| Formula | Symmetry | System | Method | Remark | Highest phonon wavenumber at q = 0 (without LO–TO splitting) [cm-1] | lab value |
|---|---|---|---|---|---|---|
| intermetallic ZrTiAg | I4mm | uniaxial strain ∥ [100]: -1% | DFT-PBEsol | without LO-TO splitting | 247 | - |
| RbLaO2 | P63/mmc | - | DFT-r2SCAN | without LO-TO splitting | 438 | - |
| In5As4Sb | I-4m2 | +0.8% uniaxial strain along [001] | PET-OMAD-S+D3(BJ) (machine-learned potential) | without LO-TO splitting | 225 | - |
| ordered BaZr0.5Ti0.5N2 | P4mm | (001) plane strained biaxially by +2.4%, remaining dimensions unchanged | DFT-PBEsol | without LO-TO splitting | 762 | - |
| ordered AlAs0.2Sb0.8 | R3m | at 1 GPa | DFT-PBEsol | without LO-TO splitting | 359 | - |
| intermetallic HfZr4Cu | P4/mmm | - | PET-OMAD-S (machine-learned potential) | without LO-TO splitting | 172 | - |
| ordered In0.25Ga0.75P0.75Sb0.25 | P3m1 | biaxially strained by -0.8% in the (11-20) plane | DFT-r2SCAN | without LO-TO splitting | 372 | - |
| Heusler Co2MnGa | Fm-3m | +1% biaxial strain in the (111) plane | DFT-PBEsol | without LO-TO splitting | 273 | Co2MnGa (Fm-3m): highest zone-centre phonon 260 cm⁻¹ (film, room-temperature infrared reflectance and transmittance) |
| ordered MgSnSe1.5Te0.5 | Cm | biaxially strained by -3% in the (100) plane | DFT-r2SCAN | without LO-TO splitting | 247 | - |
| In2Al3As3P2 | R3m | +1% biaxial strain in the (0001) plane, other dimensions held | DFT-r2SCAN | without LO-TO splitting | 443 | - |
| niobium monoarsenide | I41md | biaxially strained by +2.4% in the (100) plane | DFT-PBEsol | without LO-TO splitting | 263 | unstrained NbAs (non-centrosymmetric body-centred tetragonal (NbAs type), I41md): highest zone-centre phonon 268.2 cm⁻¹ (single crystal, 300 K, polarized micro-Raman) |
| KTlSr2Br6 | R3 | - | PET-MAD-S 1.6 (machine-learned potential) | without LO-TO splitting | 150 | - |
| BaGe2Te3 | P-3m1 | - | DFT-PBEsol | without LO-TO splitting | 160 | - |
| ordered Mg0.8Zn0.2Se | I-4m2 | - | DFT-r2SCAN | without LO-TO splitting | 342 | - |
| In3Ga2Al2N7 | I-4m2 | - | PET-OMAD-S (machine-learned potential) | without LO-TO splitting | 707 | - |
| lanthanum gold oxide LaAuO3 | R-3c | - | DFT-PBEsol | without LO-TO splitting | 533 | - |
| ordered KMg0.5Cd0.5Bi | P-4m2 | - | DFT-PBEsol | without LO-TO splitting | 221 | - |
| intermetallic Pd3Au | I4/mmm | biaxially strained by -0.75% in the (100) plane | PET-OMat-S (machine-learned potential) | without LO-TO splitting | 195 | - |
| ordered Mg0.4Zn0.6Se | R3m | - | DFT-PBEsol | without LO-TO splitting | 325 | - |
| ordered In0.6Al0.4As0.2Sb0.8 | R3m | - | PET-OMAD-S (machine-learned potential) | without LO-TO splitting | 340 | - |
| Br2ClK3 | P-3m1 | - | r2SCAN+D4 | without LO-TO splitting | 171 | - |
| alpha-AuTi3 | - | - | DFT-PBEsol | without LO-TO splitting | 266 | - |
| ordered In0.4Ga0.6P0.4As0.6 | Imm2 | biaxially strained by +1% in the (001) plane | DFT-HSE06 | without LO-TO splitting | 348 | - |
| scandium zirconium nitride ScZrN2 | P4/mmm | uniaxial strain ∥ [110]: -1.5% | HISS | without LO-TO splitting | 575 | - |